Relaxed structures from a DFT study of C on Se's site in PbSe (Fm-3m)

They can include metastable forms and reference structures, such as a clean host or a free molecule. Learned potentials proposed many of the starting structures, and made any amorphous part.

A periodic cell (CPb27Se26, charge -2), relaxed in r2SCAN+rVV10:
54
Lattice="9.2109 0 -9.2109 0 9.2109 -9.2109 9.2109 9.2109 0" pbc="T T T"
Pb 9.244 9.234 -18.397
Pb 12.292 12.283 -17.972
Pb 12.28 9.644 -15.353
Pb 14.892 12.276 -15.364
Pb 12.278 14.919 -15.353
Se 15.353 15.365 -15.367
Se 9.223 9.198 -15.334
Pb 9.655 12.283 -15.342
C 12.282 12.283 -15.348
Pb 12.269 12.279 -12.727
Se 9.195 6.159 -12.259
Se 6.138 9.196 -12.289
Pb 9.219 9.231 -12.296
Se 12.273 9.197 -12.285
Pb 15.327 9.229 -12.309
Se 9.194 12.287 -12.257
Se 15.348 12.281 -12.29
Pb 9.217 15.33 -12.294
Pb 15.317 15.326 -12.321
Se 12.27 15.367 -12.284
Se 9.226 3.073 -9.202
Pb 3.077 6.107 -9.181
Pb 9.233 6.12 -9.191
Se 6.166 6.155 -9.233
Se 12.301 6.155 -9.204
Se 3.093 9.2 -9.202
Pb 6.128 9.234 -9.205
Se 9.226 9.199 -9.2
Pb 12.295 9.244 -9.183
Se 15.381 9.199 -9.228
Se 6.169 12.282 -9.232
Pb 9.257 12.285 -9.17
Se 12.302 12.283 -9.239
Pb 15.322 12.281 -9.186
Pb 6.13 15.328 -9.206
Se 9.227 15.369 -9.2
Se 6.177 3.069 -6.156
Pb 6.1 6.1 -6.153
Se 6.142 9.196 -6.154
Pb 15.315 9.244 -6.151
Pb 3.072 3.069 -6.141
Se 3.076 6.175 -6.139
Se 9.222 6.159 -6.125
Pb 9.244 9.247 -6.133
Se 12.288 9.18 -6.139
Se 9.198 12.282 -6.127
Pb 9.242 15.311 -6.137
Pb 6.092 3.069 -3.118
Pb 3.062 6.099 -3.111
Se 6.135 6.156 -3.079
Pb 12.274 9.246 -3.109
Pb 9.239 12.282 -3.107
Se 3.059 3.071 -3.046
Se 9.199 9.204 -3.046

A periodic cell (CPb27Se26), relaxed in r2SCAN+rVV10:
54
Lattice="9.2109 0 -9.2109 0 9.2109 -9.2109 9.2109 9.2109 0" pbc="T T T"
Pb 12.214 12.289 -18.33
Pb 12.235 9.896 -15.4
Pb 9.318 12.289 -15.418
Pb 14.932 12.299 -15.386
Pb 12.221 14.72 -15.413
Se 9.355 9.188 -15.33
Se 15.362 15.395 -15.286
C 12.392 12.302 -15.232
Pb 12.246 12.297 -12.691
Se 9.305 6.169 -12.257
Pb 9.215 9.236 -12.323
Se 12.354 9.2 -12.277
Pb 15.343 9.245 -12.286
Pb 15.322 15.335 -12.311
Se 12.349 15.393 -12.268
Se 6.216 9.198 -12.207
Se 9.265 12.289 -12.214
Se 15.424 12.292 -12.214
Pb 9.146 6.12 -9.274
Pb 18.372 9.233 -9.258
Pb 9.166 12.282 -9.254
Se 9.261 3.08 -9.164
Pb 15.298 6.124 -9.219
Pb 6.096 9.238 -9.207
Se 9.257 9.202 -9.166
Pb 12.237 9.274 -9.237
Se 6.21 12.291 -9.159
Pb 15.259 12.287 -9.237
Pb 12.225 15.292 -9.246
Se 9.254 15.378 -9.168
Se 6.165 6.171 -9.122
Se 12.3 6.165 -9.078
Se 3.093 9.194 -9.072
Se 15.378 9.203 -9.122
Se 12.328 12.288 -9.13
Pb 9.181 9.277 -6.182
Pb 12.258 12.276 -6.167
Pb 9.172 15.292 -6.192
Pb 6.079 0.05 -6.131
Se 6.287 3.082 -6.086
Se 3.128 6.142 -6.085
Pb 6.06 6.109 -6.144
Se 9.349 6.169 -6.122
Se 6.139 9.201 -6.071
Se 12.341 9.174 -6.085
Se 9.295 12.287 -6.097
Pb 3.068 6.11 -3.154
Pb 9.185 12.286 -3.159
Pb 6.106 3.083 -3.107
Pb 9.203 6.123 -3.121
Pb 12.292 9.258 -3.135
Se 6.215 6.178 -2.998
Se 9.305 9.202 -3.045
Se 3.127 3.082 -2.93

A periodic cell (CPb27Se26, charge -1, atomic moments summing to 0.6 μB), relaxed in r2SCAN+rVV10:
54
Lattice="9.2109 0 -9.2109 0 9.2109 -9.2109 9.2109 9.2109 0" pbc="T T T"
Pb 12.218 12.283 -18.303
Pb 12.24 9.823 -15.391
Pb 9.344 12.281 -15.41
Pb 14.892 12.286 -15.395
Pb 12.23 14.752 -15.4
Se 9.32 9.203 -15.305
Se 15.391 15.388 -15.29
C 12.392 12.287 -15.233
Pb 12.237 12.286 -12.73
Pb 9.194 9.233 -12.34
Pb 15.31 9.232 -12.321
Pb 15.306 15.338 -12.327
Se 9.283 6.169 -12.229
Se 6.215 9.209 -12.211
Se 12.348 9.209 -12.241
Se 9.26 12.295 -12.204
Se 15.424 12.295 -12.213
Se 12.346 15.388 -12.243
Pb 9.159 6.124 -9.259
Pb 18.377 9.225 -9.253
Se 9.268 3.082 -9.157
Pb 15.289 6.128 -9.231
Pb 6.078 9.232 -9.229
Se 9.268 9.213 -9.155
Pb 12.232 9.253 -9.226
Se 6.221 12.295 -9.165
Pb 9.173 12.277 -9.246
Pb 15.26 12.285 -9.242
Pb 12.225 15.305 -9.231
Se 9.265 15.374 -9.158
Se 6.195 6.168 -9.143
Se 12.326 6.162 -9.106
Se 3.118 9.208 -9.107
Se 15.41 9.213 -9.142
Se 12.335 12.289 -9.116
Pb 6.059 6.12 -6.167
Pb 15.279 9.24 -6.159
Pb 9.191 9.257 -6.186
Pb 12.267 12.282 -6.157
Pb 9.188 15.303 -6.192
Se 6.31 3.084 -6.09
Se 3.132 6.17 -6.082
Se 9.32 6.165 -6.097
Se 6.18 9.21 -6.078
Se 12.345 9.208 -6.08
Se 9.311 12.289 -6.09
Pb 3.044 6.121 -3.153
Pb 9.178 12.285 -3.159
Pb 6.09 3.08 -3.122
Pb 9.19 6.129 -3.13
Pb 12.264 9.237 -3.144
Se 6.214 6.177 -3
Se 9.286 9.213 -3.015
Se 3.124 3.084 -2.907

A periodic cell (CPb27Se26), relaxed in r2SCAN+rVV10:
54
Lattice="9.2109 0 -9.2109 0 9.2109 -9.2109 9.2109 9.2109 0" pbc="T T T"
Pb 12.586 12.603 -17.555
Pb 12.2 9.175 -15.37
Pb 9.095 12.131 -15.351
C 13.402 13.452 -15.378
Se 14.932 14.831 -15.354
Pb 15.253 18.301 -15.36
Se 9.158 9.12 -15.328
Pb 12.575 12.625 -13.203
Pb 6.149 6.139 -12.257
Se 9.2 6.148 -12.264
Se 6.142 9.186 -12.287
Se 12.291 9.181 -12.314
Pb 15.297 9.17 -12.252
Se 9.154 12.285 -12.269
Se 15.284 12.29 -12.267
Se 12.284 15.397 -12.306
Pb 12.26 6.173 -12.239
Pb 9.252 9.253 -12.25
Pb 6.148 12.247 -12.206
Pb 9.191 15.316 -12.239
Pb 9.18 6.094 -9.254
Pb 12.272 9.354 -9.299
Pb 15.352 12.234 -9.256
Pb 9.335 12.267 -9.283
Se 12.254 12.288 -9.26
Pb 12.252 15.355 -9.31
Se 9.13 3.053 -9.194
Se 6.108 6.104 -9.21
Se 12.266 6.173 -9.22
Se 3.051 9.142 -9.183
Pb 6.092 9.164 -9.247
Se 9.174 9.162 -9.173
Se 15.323 9.156 -9.198
Se 6.114 12.254 -9.204
Se 9.173 15.329 -9.173
Se 2.888 6.326 -6.151
Pb 12.004 6.302 -6.176
Se 6.282 2.791 -6.143
Pb 6.083 6.018 -6.148
Se 9.013 6.044 -6.115
Se 6.073 8.92 -6.141
Pb 9.176 9.162 -6.137
Se 12.284 9.405 -6.133
Pb 6.256 11.959 -6.125
Se 9.355 12.244 -6.12
Pb 12.244 12.3 -6.138
Pb 9.204 15.286 -6.149
Se 6.133 6.128 -3.076
Se 9.204 9.195 -3.062
Pb 3.068 0.147 -3.022
Pb 0.138 3.067 -3.028
Se 3.048 3.101 -3.001
Pb 0.04 0.049 -0.027
Pb 6.136 6.12 -0.023

A periodic cell (CPb27Se26), relaxed in r2SCAN+rVV10:
54
Lattice="9.2109 0 -9.2109 0 9.2109 -9.2109 9.2109 9.2109 0" pbc="T T T"
Pb 12.253 12.274 -18.148
Se 9.313 9.178 -15.373
Pb 12.264 9.807 -15.378
Pb 9.491 12.276 -15.408
C 12.3 12.275 -15.353
Pb 14.947 12.286 -15.39
Pb 12.242 14.74 -15.398
Se 15.337 15.396 -15.335
Pb 12.265 12.275 -12.668
Se 9.273 6.166 -12.302
Se 6.185 9.192 -12.268
Pb 9.224 9.238 -12.331
Se 12.333 9.197 -12.331
Pb 15.365 9.252 -12.294
Se 9.241 12.283 -12.271
Se 15.386 12.286 -12.275
Pb 15.343 15.32 -12.32
Se 12.326 15.386 -12.325
Pb 9.172 6.1 -9.271
Pb 18.39 9.241 -9.26
Se 9.241 3.073 -9.216
Se 6.149 6.162 -9.183
Pb 6.104 9.229 -9.225
Se 9.233 9.195 -9.217
Se 15.356 9.192 -9.183
Pb 12.25 9.265 -9.22
Se 6.181 12.28 -9.212
Pb 9.205 12.286 -9.236
Se 12.306 12.277 -9.222
Pb 15.29 12.282 -9.226
Pb 12.24 15.283 -9.245
Se 9.234 15.38 -9.216
Se 12.286 6.161 -9.139
Se 3.076 9.182 -9.146
Pb 6.099 0.068 -6.158
Pb 6.076 6.086 -6.165
Se 9.316 6.172 -6.164
Pb 9.21 9.281 -6.193
Pb 12.276 12.286 -6.168
Pb 9.193 15.284 -6.204
Se 6.242 3.084 -6.146
Se 3.103 6.18 -6.139
Se 6.114 9.203 -6.117
Se 12.314 9.203 -6.139
Se 9.246 12.28 -6.145
Pb 3.075 6.09 -3.15
Pb 9.23 12.285 -3.151
Pb 3.089 0.066 -3.124
Pb 6.111 3.082 -3.121
Pb 9.211 6.109 -3.135
Se 6.187 6.173 -3.056
Se 9.272 9.195 -3.091
Se 3.094 3.08 -3.028
Pb 6.095 6.102 -0.029

A periodic cell (CPb27Se26, charge -1, atomic moments summing to 0.6 μB), relaxed in r2SCAN+rVV10:
54
Lattice="9.2109 0 -9.2109 0 9.2109 -9.2109 9.2109 9.2109 0" pbc="T T T"
Pb 12.372 12.284 -18.024
C 12.278 12.292 -15.523
Se 9.237 9.161 -15.397
Se 15.294 15.349 -15.386
Pb 6.233 9.249 -15.28
Pb 12.376 9.829 -15.281
Pb 9.745 12.28 -15.319
Pb 15.135 12.291 -15.274
Pb 12.374 14.787 -15.289
Se 12.287 9.178 -12.37
Se 12.279 15.328 -12.355
Se 9.208 6.112 -12.323
Se 6.142 9.18 -12.318
Se 9.201 12.254 -12.301
Pb 12.389 12.282 -12.274
Se 15.334 12.259 -12.313
Pb 6.235 6.129 -12.228
Pb 3.177 9.24 -12.227
Pb 9.32 9.21 -12.247
Pb 6.231 12.276 -12.241
Pb 9.311 15.335 -12.246
Se 6.127 6.118 -9.255
Se 9.194 9.17 -9.261
Se 12.277 12.247 -9.308
Se 6.159 12.25 -9.263
Se 9.196 15.326 -9.264
Se 9.194 3.038 -9.246
Se 12.268 6.125 -9.246
Se 3.057 9.15 -9.219
Se 15.335 9.172 -9.244
Pb 6.236 3.058 -9.107
Pb 3.15 6.12 -9.104
Pb 9.305 6.112 -9.15
Pb 0.097 9.202 -9.139
Pb 6.216 9.207 -9.14
Pb 12.36 9.185 -9.102
Pb 9.286 12.263 -9.118
Pb 6.218 15.331 -9.14
Se 6.107 3.047 -6.176
Se 3.057 6.114 -6.182
Se 9.226 6.117 -6.185
Se 12.264 9.085 -6.179
Se 6.065 9.178 -6.175
Se 9.094 12.251 -6.17
Pb 3.114 3.037 -6.072
Pb 0.12 6.096 -6.093
Pb 6.207 6.092 -6.08
Pb 9.329 9.226 -6.094
Se 3.053 3.04 -3.137
Se 6.138 6.126 -3.108
Se 9.211 9.181 -3.116
Pb 0.126 3.064 -3.03
Pb 3.169 6.106 -3.044
Pb 6.236 9.222 -3.012

A periodic cell (CPb27Se26, charge -2), relaxed in r2SCAN+rVV10:
54
Lattice="9.2109 0 -9.2109 0 9.2109 -9.2109 9.2109 9.2109 0" pbc="T T T"
Pb 12.227 12.28 -18.227
Pb 12.239 9.705 -15.39
Pb 9.419 12.278 -15.402
Pb 14.821 12.274 -15.414
Pb 12.239 14.835 -15.386
Se 9.289 9.222 -15.277
C 12.359 12.283 -15.264
Se 15.43 15.375 -15.305
Pb 12.216 12.275 -12.8
Pb 15.269 9.213 -12.363
Pb 15.272 15.338 -12.359
Pb 9.167 9.221 -12.345
Se 9.252 6.169 -12.197
Se 6.202 9.214 -12.224
Se 12.334 9.22 -12.199
Se 9.249 12.298 -12.189
Se 15.408 12.295 -12.231
Se 12.331 15.378 -12.204
Pb 15.282 6.118 -9.255
Pb 6.074 9.221 -9.254
Pb 15.26 12.282 -9.251
Pb 9.181 6.126 -9.235
Se 6.227 6.168 -9.172
Pb 12.233 9.236 -9.217
Se 15.438 9.22 -9.172
Pb 18.383 9.221 -9.248
Se 6.237 12.298 -9.176
Pb 9.19 12.282 -9.231
Pb 12.232 15.316 -9.22
Se 9.278 3.089 -9.149
Se 12.356 6.167 -9.132
Se 3.148 9.225 -9.135
Se 9.289 9.223 -9.136
Se 12.345 12.298 -9.088
Se 9.285 15.381 -9.14
Pb 6.068 6.12 -6.202
Pb 9.203 9.239 -6.189
Pb 15.277 9.222 -6.204
Pb 9.198 15.313 -6.185
Pb 3.095 3.09 -6.123
Se 6.342 3.085 -6.103
Se 3.15 6.205 -6.064
Se 9.292 6.169 -6.069
Se 6.227 9.222 -6.091
Se 12.362 9.235 -6.062
Se 9.343 12.297 -6.081
Pb 9.17 12.283 -3.16
Pb 6.064 3.069 -3.146
Pb 3.007 6.122 -3.142
Pb 9.166 6.119 -3.138
Pb 12.214 9.223 -3.142
Se 6.2 6.17 -3.014
Se 9.252 9.22 -2.987
Se 3.112 3.085 -2.875

A periodic cell (CPb27Se26), relaxed in r2SCAN+rVV10:
54
Lattice="9.2109 0 -9.2109 0 9.2109 -9.2109 9.2109 9.2109 0" pbc="T T T"
Pb 15.332 15.327 -18.405
Pb 12.265 12.279 -18.107
Se 9.281 9.174 -15.364
Pb 9.539 12.285 -15.37
C 12.288 12.282 -15.35
Pb 12.268 14.763 -15.365
Pb 12.289 9.802 -15.349
Pb 15.012 12.281 -15.348
Se 15.303 15.391 -15.333
Pb 12.29 12.283 -12.619
Se 9.246 6.158 -12.303
Se 6.166 9.198 -12.259
Pb 9.228 9.238 -12.305
Se 12.312 9.198 -12.342
Pb 15.367 9.245 -12.27
Se 9.215 12.281 -12.275
Se 15.363 12.284 -12.274
Pb 9.234 15.327 -12.304
Pb 15.363 15.329 -12.273
Se 12.304 15.387 -12.328
Se 9.212 3.066 -9.214
Pb 9.192 6.108 -9.229
Se 6.121 6.159 -9.182
Pb 6.117 9.236 -9.199
Se 9.205 9.19 -9.219
Se 15.324 9.194 -9.182
Pb 18.399 9.236 -9.235
Pb 12.246 9.263 -9.193
Se 6.15 12.282 -9.209
Pb 9.216 12.275 -9.207
Se 12.29 12.272 -9.231
Pb 15.31 12.279 -9.184
Pb 12.257 15.288 -9.205
Se 9.204 15.37 -9.222
Se 12.265 6.154 -9.143
Se 3.06 9.175 -9.148
Se 9.289 6.162 -6.161
Pb 9.23 9.264 -6.176
Pb 9.22 15.287 -6.166
Pb 6.12 0.063 -6.126
Se 6.179 3.082 -6.136
Pb 6.11 6.088 -6.118
Se 3.081 6.197 -6.134
Se 6.079 9.196 -6.114
Se 12.285 9.152 -6.14
Se 9.197 12.271 -6.138
Pb 12.281 12.279 -6.144
Pb 3.093 0.062 -3.093
Pb 6.128 3.078 -3.088
Pb 3.099 6.089 -3.106
Se 9.248 9.191 -3.099
Pb 9.244 12.278 -3.114
Se 3.077 3.082 -3.033
Se 6.168 6.162 -3.048

A periodic cell (CPb64Se63), relaxed in r2SCAN+rVV10:
128
Lattice="-12.2813 0 12.2813 0 12.2813 12.2813 -12.2813 12.2813 0" pbc="T T T"
Pb -6.111 6.129 0.034
Pb -3.009 3.072 0.061
Pb -9.181 9.225 0.056
Pb -6.083 3.071 3.099
Se -3.009 3.067 3.111
Se -6.098 6.141 3.109
Pb -3.027 6.112 3.102
Pb -9.179 6.152 3.099
Pb -12.221 9.225 3.098
Se -9.169 9.232 3.109
Pb -6.139 9.236 3.101
Pb -15.301 12.307 3.109
Se -12.235 12.309 3.111
Pb -9.176 9.236 6.139
Pb -15.296 15.35 6.149
Se -12.178 15.355 6.114
Pb -9.179 3.071 6.196
Se -6.067 3.067 6.211
Pb -12.244 6.129 6.169
Se -9.169 6.14 6.183
Se -3.033 6.132 6.177
Pb -6.107 6.151 6.171
Pb -15.319 9.204 6.162
Se -12.233 9.21 6.174
Se -6.092 9.217 6.184
Pb -18.38 12.268 6.179
Se -15.307 12.286 6.182
Pb -12.236 12.26 6.176
Se -9.172 12.3 6.182
Pb -15.323 6.123 9.239
Se -12.249 6.14 9.243
Se -6.101 6.131 9.248
Pb -18.398 9.204 9.239
Pb -12.234 9.211 9.242
Se -9.167 9.214 9.25
Pb -6.118 9.212 9.238
Se -3.028 9.209 9.25
Pb -15.313 12.28 9.247
Se -12.238 12.289 9.247
Pb -9.172 12.313 9.225
Pb -6.143 15.347 9.207
Pb -12.218 15.354 9.222
Se -9.168 15.35 9.235
Pb -15.316 18.42 9.244
Se -12.245 18.417 9.242
Pb -9.181 18.387 9.219
Pb -12.215 3.073 9.269
Se -9.166 3.066 9.273
Pb -9.178 6.113 9.253
Se -15.306 9.206 9.253
Pb -21.451 12.307 9.259
Se -18.378 12.285 9.253
Se -6.094 12.282 9.252
Pb -18.408 15.35 9.262
Se -15.306 15.354 9.252
Se -12.248 3.074 12.309
Se -15.318 6.139 12.312
Pb -12.253 6.133 12.307
Se -9.176 6.122 12.312
Se -18.388 9.21 12.324
Pb -15.317 9.212 12.327
Se -12.246 9.206 12.313
Pb -9.18 9.191 12.338
Se -6.104 9.217 12.325
Pb -24.536 12.292 12.305
Se -21.451 12.307 12.326
Pb -18.386 12.26 12.322
Se -15.314 12.289 12.322
Pb -12.243 12.276 12.318
Se -9.173 12.283 12.321
Pb -6.111 12.294 12.319
Se -3.033 12.285 12.324
Pb -15.34 15.354 12.341
Se -12.273 15.356 12.289
Pb -9.176 15.352 12.287
Se -6.112 15.353 12.33
Pb -18.398 18.444 12.311
Se -15.317 18.417 12.317
Pb -12.249 18.429 12.311
Se -9.176 18.425 12.313
Pb -15.317 21.497 12.326
Se -12.243 21.503 12.316
Se -18.447 15.355 12.381
Pb -21.447 15.343 12.726
Se -12.249 6.119 15.383
Se -15.307 9.213 15.391
Pb -12.22 9.189 15.379
Se -9.169 9.191 15.389
Se -18.378 12.3 15.388
Pb -15.335 12.313 15.387
Se -12.239 12.282 15.387
Pb -9.173 12.27 15.388
Se -6.089 12.277 15.393
Pb -21.464 12.618 15.378
Pb -24.11 15.343 15.396
Se -15.326 15.349 15.39
C -21.452 15.351 15.39
Pb -18.855 15.356 15.36
Pb -12.273 15.352 15.385
Se -9.165 15.359 15.397
Pb -21.469 18.07 15.373
Se -18.394 18.388 15.386
Pb -15.341 18.387 15.38
Se -12.248 18.427 15.384
Pb -18.42 21.469 15.383
Se -15.308 21.491 15.391
Pb -21.481 15.356 17.986
Pb -15.321 9.212 18.442
Pb -12.24 12.294 18.449
Pb -15.353 15.347 18.418
Se -12.229 15.353 18.447
Pb -24.531 18.444 18.442
Se -21.454 18.389 18.446
Pb -21.456 21.468 18.42
Se -12.233 9.217 18.453
Pb -18.385 12.291 18.456
Se -15.306 12.282 18.465
Se -9.164 12.277 18.471
Se -18.381 15.348 18.458
Pb -18.384 18.407 18.457
Se -15.31 18.414 18.457
Se -18.375 21.475 18.462
Pb -15.314 12.295 21.528
Se -12.237 12.285 21.524
Se -15.31 15.351 21.531
Se -18.386 18.415 21.53
Pb -24.515 21.496 21.523
Se -21.449 21.49 21.529

A periodic cell (CPb64Se63, charge -1, atomic moments summing to 0.6 μB), relaxed in r2SCAN+rVV10:
128
Lattice="-12.2813 0 12.2813 0 12.2813 12.2813 -12.2813 12.2813 0" pbc="T T T"
Pb -6.13 6.134 0.013
Pb -9.202 9.233 0.034
Pb -3.046 0.041 3.077
Pb -6.111 3.076 3.079
Se -2.997 3.076 3.089
Se -6.11 6.149 3.094
Pb -3.036 6.116 3.078
Pb -9.201 6.16 3.08
Pb -12.245 9.232 3.076
Se -9.19 9.229 3.088
Pb -6.166 9.242 3.076
Se -12.263 12.302 3.087
Pb -6.132 6.151 6.149
Pb -15.34 9.209 6.141
Pb -9.202 9.242 6.112
Pb -18.415 12.283 6.146
Pb -15.313 15.356 6.123
Se -12.207 15.356 6.119
Pb -9.2 3.077 6.166
Se -6.083 3.071 6.194
Pb -12.264 6.135 6.15
Se -9.187 6.149 6.169
Se -3.049 6.142 6.16
Se -12.256 9.215 6.159
Se -6.108 9.223 6.167
Se -15.33 12.283 6.16
Pb -12.26 12.271 6.153
Se -9.189 12.302 6.162
Pb -9.205 0.04 9.234
Pb -12.242 3.072 9.248
Pb -15.333 6.131 9.224
Se -12.262 6.14 9.232
Pb -9.201 6.115 9.244
Se -6.12 6.141 9.232
Pb -18.421 9.211 9.218
Se -15.327 9.213 9.234
Pb -12.26 9.209 9.228
Se -9.187 9.217 9.234
Pb -6.141 9.222 9.223
Se -3.048 9.213 9.231
Se -18.402 12.285 9.231
Pb -15.335 12.289 9.225
Se -12.26 12.284 9.226
Pb -9.195 12.319 9.204
Se -6.114 12.283 9.233
Pb -18.436 15.357 9.244
Se -15.314 15.355 9.244
Pb -12.238 15.356 9.208
Se -9.179 15.354 9.223
Pb -15.339 18.425 9.223
Se -12.265 18.424 9.229
Pb -9.201 18.395 9.197
Se -9.189 3.076 9.285
Pb -12.274 0.015 12.286
Pb -15.31 3.074 12.315
Se -12.262 3.075 12.297
Se -15.33 6.143 12.297
Pb -12.267 6.14 12.293
Se -9.189 6.133 12.303
Pb -6.131 6.161 12.292
Se -18.4 9.215 12.303
Pb -15.331 9.21 12.3
Se -12.265 9.204 12.295
Pb -9.204 9.2 12.318
Se -6.122 9.22 12.3
Se -21.474 12.305 12.296
Pb -18.407 12.271 12.3
Se -15.333 12.283 12.298
Pb -12.258 12.276 12.301
Se -9.193 12.279 12.293
Pb -6.136 12.293 12.293
Se -3.056 12.287 12.295
Pb -15.353 15.355 12.321
Se -12.278 15.351 12.282
Pb -9.198 15.355 12.258
Se -6.125 15.353 12.318
Se -15.33 18.424 12.296
Pb -12.264 18.426 12.295
Se -9.195 18.427 12.295
Pb -15.339 21.504 12.295
Se -12.268 21.498 12.293
Se -18.444 15.356 12.351
Pb -21.48 15.36 12.68
Pb -6.171 9.193 15.349
Pb -21.495 12.683 15.344
Pb -18.895 15.357 15.336
Se -12.26 6.133 15.371
Se -15.325 9.219 15.372
Pb -12.24 9.202 15.358
Se -9.189 9.195 15.37
Se -18.394 12.303 15.369
Pb -15.355 12.321 15.364
Se -12.266 12.28 15.366
Pb -9.201 12.271 15.361
Se -6.12 12.282 15.369
Pb -24.15 15.358 15.36
C -21.49 15.363 15.354
Se -15.339 15.355 15.38
Pb -12.303 15.355 15.362
Se -9.172 15.356 15.389
Pb -21.491 18.046 15.351
Se -18.404 18.408 15.372
Pb -15.364 18.393 15.359
Se -12.268 18.427 15.365
Se -15.327 21.492 15.371
Pb -21.503 15.356 17.949
Pb -12.269 6.163 18.429
Pb -15.336 9.223 18.418
Se -12.258 9.22 18.44
Pb -9.211 9.194 18.389
Pb -18.411 12.302 18.43
Se -15.328 12.285 18.447
Pb -12.268 12.296 18.426
Se -9.192 12.285 18.443
Se -18.397 15.356 18.444
Pb -15.374 15.352 18.4
Se -12.242 15.356 18.435
Se -21.472 18.41 18.437
Pb -18.411 18.412 18.43
Se -15.327 18.422 18.443
Se -18.397 21.482 18.441
Pb -15.336 12.299 21.505
Se -12.267 12.285 21.507
Pb -18.443 15.351 21.466
Se -15.326 15.353 21.515
Se -18.397 18.423 21.513
Pb -24.546 21.505 21.503
Se -21.47 21.492 21.515

A periodic cell (CPb64Se63, charge -2), relaxed in r2SCAN+rVV10:
128
Lattice="-12.2813 0 12.2813 0 12.2813 12.2813 -12.2813 12.2813 0" pbc="T T T"
Pb -3.035 3.069 0.037
Pb -6.141 6.134 0.004
Pb -9.205 9.235 0.037
Pb -3.045 0.039 3.069
Pb -6.116 3.071 3.065
Se -3.05 3.071 3.069
Se -6.129 6.149 3.071
Pb -3.044 6.102 3.072
Pb -9.206 6.156 3.071
Pb -12.24 9.235 3.073
Se -9.207 9.223 3.07
Pb -6.174 9.237 3.069
Se -12.276 12.286 3.075
Se -6.133 3.073 6.145
Pb -3.048 3.072 6.103
Se -9.208 6.148 6.149
Pb -6.149 6.132 6.129
Se -3.071 6.144 6.144
Se -12.283 9.214 6.145
Pb -9.209 9.236 6.104
Se -6.137 9.21 6.142
Se -15.347 12.279 6.143
Pb -12.275 12.288 6.139
Se -9.211 12.287 6.139
Se -12.277 15.351 6.141
Pb -12.275 18.417 6.139
Pb -9.212 3.071 6.16
Pb -9.209 0.038 9.233
Pb -12.24 3.069 9.241
Se -9.208 3.07 9.225
Pb -6.175 3.071 9.23
Se -12.281 6.143 9.216
Pb -9.206 6.102 9.235
Se -6.135 6.145 9.208
Se -15.35 9.212 9.211
Pb -12.262 9.211 9.216
Se -9.208 9.211 9.211
Pb -6.151 9.212 9.207
Se -3.068 9.211 9.211
Se -18.417 12.278 9.212
Pb -15.348 12.296 9.212
Se -12.28 12.278 9.211
Pb -9.206 12.32 9.189
Se -6.135 12.279 9.211
Se -15.349 15.352 9.212
Pb -12.24 15.353 9.194
Se -9.205 15.353 9.199
Pb -6.173 15.351 9.18
Pb -15.348 18.408 9.212
Se -12.281 18.425 9.216
Pb -9.208 18.384 9.19
Se -12.266 3.073 12.292
Se -15.344 6.143 12.279
Pb -12.268 6.136 12.292
Se -9.206 6.136 12.284
Se -18.414 9.215 12.276
Pb -15.344 9.211 12.297
Se -12.279 9.209 12.281
Pb -9.203 9.185 12.319
Se -6.132 9.213 12.275
Pb -24.55 12.287 12.292
Se -21.486 12.285 12.284
Pb -18.421 12.288 12.285
Se -15.349 12.279 12.28
Pb -12.266 12.291 12.294
Se -9.204 12.274 12.274
Pb -6.142 12.292 12.287
Se -3.065 12.279 12.278
Se -18.419 15.351 12.283
Pb -15.366 15.352 12.32
Se -12.281 15.354 12.278
Pb -9.2 15.353 12.262
Se -6.123 15.351 12.27
Pb -18.421 18.417 12.284
Se -15.345 18.425 12.279
Pb -12.265 18.414 12.294
Se -9.206 18.429 12.275
Pb -15.344 21.492 12.296
Se -12.28 21.491 12.28
Pb -21.483 15.35 12.728
Pb -6.174 9.185 15.347
Se -18.422 12.285 15.348
Se -6.128 12.274 15.347
Pb -18.87 15.351 15.346
Se -12.276 6.136 15.354
Se -15.349 9.211 15.353
Pb -12.24 9.186 15.357
Se -9.208 9.2 15.353
Pb -15.372 12.321 15.353
Se -12.285 12.274 15.357
Pb -9.207 12.266 15.352
Pb -21.49 12.722 15.351
Pb -24.113 15.35 15.358
C -21.487 15.351 15.353
Se -15.357 15.351 15.353
Pb -12.296 15.352 15.357
Se -9.207 15.352 15.352
Pb -21.489 17.979 15.353
Se -18.421 18.417 15.351
Pb -15.371 18.382 15.351
Se -12.286 18.43 15.352
Se -15.349 21.492 15.351
Pb -21.495 15.352 17.976
Pb -15.352 9.212 18.408
Se -12.284 9.213 18.428
Pb -9.212 9.187 18.386
Pb -18.428 12.287 18.413
Se -15.349 12.279 18.425
Pb -12.272 12.291 18.418
Se -9.212 12.274 18.43
Pb -6.148 12.289 18.412
Se -18.429 15.354 18.413
Pb -15.378 15.35 18.384
Se -12.29 15.35 18.435
Se -21.49 18.418 18.421
Pb -18.428 18.417 18.412
Se -15.354 18.424 18.425
Pb -12.274 18.415 18.418
Se -18.418 21.49 18.423
Pb -15.352 21.492 18.407
Pb -15.348 12.296 21.493
Se -12.282 12.279 21.494
Se -15.349 15.351 21.492
Se -18.417 18.424 21.488
Pb -15.348 18.407 21.492
Pb -24.545 21.493 21.497
Se -21.491 21.493 21.493
Pb -18.433 21.492 21.488
